DFT results

Formula & Symmetry & Case & Functional & Remark & Result & experiment \\
\hline
GaNH$_2$ & P3m1 & - & r2SCAN+rVV10 & - & calculated energy gap 3.9 eV & - \\
zinc-blende BeS & F-43m & - & r2SCAN+D4 & - & calculated energy gap 3.6 eV & band gap = 5.5 eV \\
Ca$_2$AgAuP$_2$ & C2/m & - & LDA & - & E$_{form}$ -0.9 eV per atom & - \\
VIr2Zn & P4/mmm & -2% biaxial strain in the (001) plane & r²SCAN & - & wavenumber of the lowest-lying optical phonon at the Brillouin zone centre (negative if imaginary) 85.94 1/cm & - \\
ZrMoN & P4/nmm & - & PBEsol+DMFT & - & largest screened d-shell local moment in the paramagnetic phase 0.000 μ_B; largest instantaneous d-electron local moment 1.736 μ_B; effective mass enhancement 1.073 & - \\
Sb$_4$S$_3$SeTe$_2$ & R3m & - & r2SCAN+D3(BJ)-ATM & doubtful: the gap is so narrow that the bands may be inverted & conduction-band effective mass 0.57 mₑ & - \\
MgCd2Zn2S5 & Imm2 & +0.5% biaxial strain in the (001) plane & PET-OMat-S (machine-learned potential) & - & cell volume per atom 23 Å^3/atom & - \\
CuInSn & R-3m & - & r2SCAN+D3(BJ)-ATM & - & E$_{form}$ 0.0 eV per atom & - \\
Na$_2$AcYTe$_3$S & Pm & - & rVV10 & doubtful: it includes the strain energy of another functional's geometry & ΔE$_{mix}$ vs. P2/m Na$_2$AcYS$_4$ and P2/m Na$_2$AcYTe$_4$ 37.52 meV/atom & - \\
1T-PdTe$_2$ & - & - & r2SCAN+rVV10 & - & cell length a 4.051 Å; lattice parameter c 5.172 Å; theoretical density 8.171 g/cm3; nearest-neighbor distance averaged over all atoms 2.712 Å & a = 4.037 Å (trigonal 1T (CdI2 type), single crystal, X-ray diffraction), density = 8.29 g/cm³ (CdI2 type, polycrystal) \\
ZnTe & P42/mnm & - & SOGGA11 & - & cell volume per atom 32 Å^3/atom & ZnTe (F-43m): volume = 28.22 Å³/atom (diffraction) \\
NaBC & P6$_3$/mmc & - & r2SCAN+D3(BJ)-ATM & - & calculated lowest direct bandgap 1.406 eV & - \\
NiZrF$_6$ & Fm$\bar{3}$m & +1.5% isotropic strain within the (001) plane & PBEsol+U & - & largest single-site spin moment (m$_{max}$) 1.823 μ_B & - \\
NbTiSi & I4/mmm & at the lattice parameters of HfTiSi & PET-MAD-S 1.6 (machine-learned potential) & without LO-TO splitting & highest phonon wavenumber at q = 0 (without LO–TO splitting) 357 1/cm & - \\
TiP & Fm$\bar{3}$m & at the lattice parameters of AlP & HISS & without LO-TO splitting & highest phonon wavenumber at q = 0 (without LO–TO splitting) 319 1/cm & - \\
LaAg$_2$Al$_3$ & P6/mmm & - & PBEsol & - & wavenumber of the lowest-lying optical phonon at the Brillouin zone centre (negative if imaginary) 94.27 1/cm; phonon-induced electrical resistivity parallel to the basal plane at 300 K 18.32 uOhm cm; phonon resistivity ρ$_{ph}$ parallel to c at T = 300 K 18.46 uOhm cm; electron-phonon interaction constant lambda 0.313; electronic MFP λ$_e$ (T = 300 K) 10.72 nm & - \\
In3GaTe2Se2 & R3m & - & LDA & - & cell volume per atom 30 Å^3/atom & - \\
H$_2$AlI$_5$ & P1 & - & r2SCAN+D3(BJ) & - & calculated lowest direct bandgap 3.813 eV & - \\
thortveitite-type Sc$_2$Ge$_2$O$_7$ & - & under biaxial strain of +1.5% in the (100) plane, other dimensions fixed & HSE06 & without LO-TO splitting & highest phonon wavenumber at q = 0 (without LO–TO splitting) 1017 1/cm & - \\
AuCdAlTe$_3$ & Cm & - & r²SCAN & - & conduction-band effective mass 0.07 mₑ & - \\
NiAl$_7$ & C2/m & - & PBEsol & without LO-TO splitting & highest phonon wavenumber at q = 0 (without LO–TO splitting) 391 1/cm & - \\
LaIr2B2N & I4/mmm & -0.8% uniaxial strain along [001] & r²SCAN & - & cell volume per atom 13 Å^3/atom & - \\
InAlTe$_3$ & P2$_1$/m & applied [010]–[001] shear of +3.6% & HSE06+D3 & - & calculated energy gap 1.1 eV & - \\
CdHgZn$_4$Se$_2$Te$_4$ & P2 & - & WC & - & electronic DOS in a window of about ±0.4 eV centered on the Fermi energy 0.064 states/eV per atom & - \\
BaSrZrNbO$_6$ & F$\bar{4}$3m & - & SCAN & - & calculated energy gap 0.0 eV & - \\
HgCdSSe & Pmm2 & - & r²SCAN & without LO-TO splitting & highest phonon wavenumber at q = 0 (without LO–TO splitting) 250 1/cm & - \\
H3BOF4 & P-1 & at 6 GPa & r2SCAN+D3(BJ) & - & calculated lowest direct bandgap 9.504 eV & - \\
BaMg2Sb2 & I4/mmm & - & WC & - & calculated energy gap 0.4 eV & - \\
NbZr$_2$C & Cmcm & +3% isotropic strain within the (010) plane & HSE06 & - & cell volume per atom 17 Å^3/atom & - \\
Nb$_6$Mo$_5$W & Imm2 & - & r²SCAN & - & electronic DOS in a window of about ±0.4 eV centered on the Fermi energy 0.690 states/eV per atom; highest Γ-point phonon frequency of the simulation cell 258.0 1/cm; ΔE$_{mix}$ vs. Fd$\bar{3}$m NbW and Fd$\bar{3}$m NbMo -0.135 meV/atom & - \\
Au$_3$Ag & Fmmm & - & r²SCAN & - & cell volume per atom 17 Å^3/atom & - \\
rhombohedral SrCaZrPbO6 & #146 & - & HSEsol+SOC & - & calculated energy gap 3.9 eV & - \\